r²SCAN+rVV10 predicts that tetragonal SnSe (tin selenide) (I4mm, No. 107) has a formation energy from the elements of -0.44 eV atom⁻¹. In experiments on SnSe (Pnma), the formation enthalpy is -21.5 kcal/mol (298 K).

r²SCAN's bands fitted to HSE06's (with spin-orbit coupling) predicts that monoclinic Cu$_{2}$CdSiTe$_{2}$S$_{2}$ (C2, No. 5) has a HSE06+SOC band gap of the bands used of 1.58 eV.

DFT (r2SCAN) predicts that rhombohedral Zr$_{3}$N (R-3c, No. 167) has a density of 6.55 g/cm³, an energy relative to competing phases of 13 meV/atom, an atomisation energy per atom of 6.48 eV atom⁻¹ and a Fermi-level density of states of 0.78 per eV per atom.

DFT (r2SCAN) gives Sr4Al6O12Te (I-43m) a modulus of rigidity of 39 GPa and an elastic modulus (E) of 101 GPa.

DFT (r2SCAN) predicts that the (11-20) surface of FeCo5Al4 (R-3m) has a work function φ of 4.84 eV.

r²SCAN+U predicts that rhombohedral Ba$_{3}$Mn$_{2}$RuO$_{9}$ (R3m, No. 160) has a formation energy from the elements of -2.39 eV atom⁻¹.

r²SCAN+rVV10 predicts that Pd2BiTe (P-6m2) has a modulus of rigidity of 27 GPa and an elastic modulus (E) of 76 GPa.

DFT (r2SCAN) predicts that the (11-20) surface of Mg3Rh4Cd (R-3m) has a surface energy of 1.63 J m⁻².

HSEsol gives rhombohedral CdInSbTe (R3m, No. 160) a magnetic moment per atom of 0.00 μB per atom.

DFT (r2SCAN) predicts that tetragonal Hf$_{2}$Pt$_{3}$Zn (P4mm, No. 99) has a density of 16.36 g/cm³, an energy relative to competing phases of 21 meV/atom, an atomisation energy per atom of 6.25 eV atom⁻¹ and a Fermi-level density of states of 0.30 per eV per atom.

harmonic phonons in HSE06 (as a correction to r²SCAN's) gives monoclinic ordered Mg$_{0.8}$Zn$_{0.2}$O (C2/m, No. 12) a HSE06 rms displacement of O along one axis at 298 K of 0.065 Å and a HSE06 oxygen phonon band center of 435 cm⁻¹.

DFT (r2SCAN) predicts that trigonal LuCuS$_{2}$ (P3m1, No. 156) has a calculated minimum direct band gap of 2.31 eV.

r²SCAN+rVV10 predicts that orthorhombic BaCd (Cmcm, No. 63) has a bulk elastic modulus of 20 GPa.

PBEsol, at 300 K with vibrations gives rhombohedral CdCN$_{2}$ (cadmium cyanamide) (R-3m, No. 166) a V(300 K) from PBEsol including phonons of 13.20 A^3/atom. Experimentally, CdCN2 (R-3m) has a volume of 13.10 Å³/atom (diffraction).

r²SCAN+rVV10 predicts that Hf$_{3}$AlC$_{2}$ MAX phase has a width of the energy window where the principal components of Re ε differ in sign of 0.00 eV, a C*$_{ab}$ of 1, a lightness L* of 73, a CIELAB a* of 0.00, a b* color value (+ yellow, − blue) of 1 and a plasma energy (minimum over polarisation directions) of 1.89 eV.

hybrid DFT (HSE06) predicts that Hg4ZnS5 (R3m) has a calculated energy band gap of 0.70 eV.